c-boron phosphide (20 GPa) was studied in PBE, where its reciprocal of the direction-averaged inverse hole effective mass equals 0.283 m_e, its Hill-averaged shear modulus GH equals 185.1 GPa, its E_Hill equals 439.2 GPa, its stiffness matrix element C11 equals 425.3 GPa and its stiffness matrix element C12 equals 137.2 GPa. In the lab, BP (F-43m) at ambient pressure shows a shear modulus of 157 GPa (polycrystal, derived from nanoindentation modulus and X-ray bulk modulus), a Young's modulus of 324 GPa and a C11 of 315 GPa (293 K). In the lab, BP (zincblende, F-43m) at ambient pressure shows a C12 of 100 GPa (298 K, Brillouin scattering).